Calculated properties

r2SCAN+SOC predicts that Zr$_{2}$N (P4$_{2}$/mnm) has a volume per atom of 16.1 Å³/atom. PET-MAD-S 1.6 (machine-learned potential) gives BaZnSi$_{2}$N$_{4}$ (I$\bar{4}$) a volume per atom of 12.6 Å³/atom. OFR2 predicts that Ta$_{3}$Mn$_{2}$ (R$\bar{3}$m) has a volume per atom of 14.9 Å³/atom. DFT-PBEsol predicts that K$_{3}$RbPd$_{2}$O$_{4}$ (Cm) has a volume per atom of 16.3 Å³/atom. DFT-PBEsol gives α-Pt$_{2}$Si (-1% strain applied along the [001] axis) a volume per atom of 15.2 Å³/atom. Experimentally, unstrained Pt2Si (I4/mmm) has a volume of 15.49 Å³/atom (diffraction). SevenNet-l3i5 (machine-learned potential) gives CdHg$_{4}$SeTe$_{4}$ (R3m) (biaxially strained by +1.5% in the (11$\bar{2}$0) plane) a volume per atom of 36.2 Å³/atom. MACE-MPA-0 (machine-learned potential) predicts that Sr4Bi2O (I4/mmm) has a volume per atom of 32.0 Å³/atom. SG4 gives Mg$_{2}$Hg$_{2}$S$_{2}$SeTe (Cm) a volume per atom of 27.0 Å³/atom. OFR2 gives SrTiSb (I4/mmm) a volume per atom of 26.9 Å³/atom. DFT-PBEsol gives Ni$_{2}$GaAl (Fm$\bar{3}$m) a volume per atom of 11.8 Å³/atom. DFT-r2SCAN predicts that ScRhNiIn (F$\bar{4}$3m) has a volume per atom of 15.9 Å³/atom. DFT-r2SCAN predicts that FeCoSn$_{2}$Si$_{2}$ (C2) has a volume per atom of 15.0 Å³/atom. DFT-r2SCAN predicts that SrPt$_{2}$Zn$_{3}$ (P6/mmm) has a volume per atom of 18.3 Å³/atom. DFT-r2SCAN predicts that BaPtCuGe$_{2}$ (I$\bar{4}$m2) has a volume per atom of 21.6 Å³/atom. DFT-r2SCAN gives Ir$_{2}$Co$_{4}$AlGa$_{5}$ (I4/mmm) a volume per atom of 12.4 Å³/atom. DFT-HSE06 predicts that HfZrMoN2 (R3m) has a volume per atom of 12.9 Å³/atom.